Simulation summary

* GaAl$_4$P$_4$As [R3m], constrained to the GaAl$_4$P$_4$Sb lattice: r2SCAN calculated smallest direct gap 2.024 eV
* Li$_2$O [P4$_2$/mnm], +3% equibiaxial strain in (001): HSE06 calculated smallest direct gap 4.721 eV
* Hf$_2$SnSSe$_5$ [P3m1]: HSE06 calculated smallest direct gap 1.763 eV
* LaHfNbO$_6$ [P-31c]: HSE06 calculated smallest direct gap 5.411 eV
* rhombohedral BeHgZn₂S₄ [R3m, #160], -1.5% uniaxial strain along [1-100]: HSE06 calculated smallest direct gap 1.979 eV
* InAl$_2$B$_2$N$_5$ [Imm2]: DSH calculated smallest direct gap 4.273 eV
* ordered GaP$_{0.8}$As$_{0.2}$ [Imm2], constrained to the Al$_5$P$_4$As lattice: HSEsol calculated smallest direct gap 2.186 eV; vs observed: GaP0.8As0.2 (alloy, F-43m): smallest direct gap = 2.44 eV (polycrystal, 1e+17 carriers per cm³, 300 K, electroreflectance)
* alpha-PbO2-type SnO$_2$, +1.6% equibiaxial strain in (001): HSE06 calculated smallest direct gap 2.932 eV; vs observed: SnO2 (Pbcn): band gap = 3.74 eV (film, optical transmission)
* 9R-ZnS: r²SCAN0 calculated smallest direct gap 4.456 eV; vs observed: ZnS (cubic, F-43m): band gap = 3.68 eV (298 K)
* InAl2N3 [P-3m1], +1.6% uniaxial strain along [11-20]: HSE06 calculated smallest direct gap 4.078 eV
* Bi$_3$GaSe$_6$ [R3m]: DD-r²SCANH+SOC (remark: doubtful: the k-points may have missed a band edge, or a crossing of bands) calculated smallest direct gap 0.379 eV
* MgV2O6 [C2/m]: HISS+SOC calculated smallest direct gap 5.311 eV
* Ruddlesden–Popper Sr3Ti2O7 [I4/mmm], +2.25% shear strain between [100] and [001]: PBEsol calculated smallest direct gap 2.144 eV
* InAl4Sb4As [R3m]: r²SCANh calculated smallest direct gap 0.681 eV
* CuHg$_2$AlSe$_4$ [I-4], constrained to the CuHg$_2$AlS$_4$ lattice: optB88-vdW calculated smallest direct gap 0.257 eV
* tetragonal BaWO$_4$, [110], [001] shear strain component = +3.6%: HLE17 calculated smallest direct gap 4.899 eV